| formula | symmetry | system | method | remark | CBM effective mass [m_e] | measured |
|---|---|---|---|---|---|---|
| Ba3ZrTi2O9 | P4/mmm | -1.2% biaxial strain in the (001) plane | GGA-PBEsol | - | 0.62 | - |
| Ge2SbScTe5 | P3m1 | - | GGA-PBEsol | - | 0.34 | - |
| calcium orthogermanate | P63mc | - | LAK | - | 0.44 | - |
| Ga2TeSe | P-3m1 | - | LDA | doubtful: the gap is so narrow that the bands may be inverted | 0.05 | - |
| KNaBr2 | P-3m1 | on the lattice of KAgBr2 | GGA-PBEsol | - | 0.33 | - |
| barium manganite | R3m | +3% biaxial strain in the (0001) plane | r²SCAN | doubtful | 5.95 | - |
| ZnCdGaAl3O8 | R3m | +0.75% biaxial strain in the (0001) plane | r²SCAN | - | 0.32 | - |
| wurtzite zinc sulfide | - | - | WC | - | 0.17 | electron mass 0.28 m_e (experimental value quoted from Madelung's 1992 compilation) |
| AlB3As4 | P-43m | -4.5% biaxial strain in the (001) plane, other dimensions held | rSCAN | - | 0.30 | - |
| Ba2ZrSnO6 | P4/mmm | - | GGA-PBEsol | - | 0.40 | - |
| Mo2Se3Te | P3m1 | -1.2% biaxial strain in the (0001) plane | GLLB-SC | - | 0.48 | - |
| paraelectric lithium tantalate | - | at 12 GPa | GGA-PBEsol | - | 0.66 | - |
| Mg2Zn3O5 | I-4m2 | -1.5% uniaxial strain along [001] | LDA | - | 0.23 | - |
| sodium bismuth titanate | P4mm | +0.5% biaxial strain in the (001) plane | r²SCAN | doubtful | 0.86 | - |
| beta-silicon nitride | P63/m | -3% uniaxial strain along [1-100] | r²SCAN | - | 0.49 | Si3N4 (amorphous): electron mass 0.5 m_e (film, approximate value) |
| TiC | P63mc | - | r²SCAN | - | 0.82 | - |
| InAl2P3 | P3m1 | - | PBE+D3(BJ) | - | 0.35 | - |
| GeSi2O6 | C2 | - | rSCAN | - | 0.53 | - |
| Pb2SnTiO6 | R3m | - | GGA-PBEsol | - | 0.85 | - |
| BaSrZr2O6 | Fm-3m | - | optB86b-vdW+U | - | 0.49 | - |
| cubic strontium hafnate | - | - | GGA-PBE | - | 0.48 | - |
| HSe | P41212 | - | LDA | - | 0.63 | - |
| zircon-type gadolinium vanadate | - | +2% biaxial strain in the (110) plane, other dimensions held | GGA-PBE | - | 1.13 | - |
| PZT 50/50 | P4mm | -1% uniaxial strain along [110] | SCAN | doubtful | 0.90 | - |
| SnZnO2 | P4mm | - | LDA | - | 0.47 | - |
| GeSiS2Se2 | P1 | P1 order with 58% unlike pairs | optB88-vdW | - | 0.50 | - |
| InAl2As3 | Cm | on the lattice of InAl2P3 | GGA-PBEsol | doubtful | 0.31 | - |
| MgZnSSe | P3m1 | at 3 GPa | rev-vdW-DF2 | - | 0.18 | - |
| In5AlP6 | P-4m2 | - | GGA-PBE | - | 0.07 | - |
| MgAl2ZrO6 | R32 | - | r²SCAN | - | 0.76 | - |
| zinc metasilicate | Cm | - | r²SCAN | - | 0.34 | - |
| Bi2Te2Se | - | sheet | GGA-PBEsol | - | 0.09 | - |